rev-vdW-DF2 gives NbRh3 in Pm-3m an energy of formation of -0.54 eV/atom.
r2SCAN predicts that lithium magnesium phosphate in Pnma has a lattice constant a of 10.118 Å, a lattice constant b of 5.891 Å and a lattice constant c of 4.679 Å. In experiments on it, a = 10.147, b = 5.909, c = 4.692 Å (diffraction, on the paper's own axes).